AlGa3O6 [#146]
functional: HSE06@PBE
calculated band-gap energy: 5.11 eV
experiment: Al0.5Ga1.5O3 (alloy, monoclinic beta, C2/m): band gap = 5.15 eV (film, XPS energy loss onset)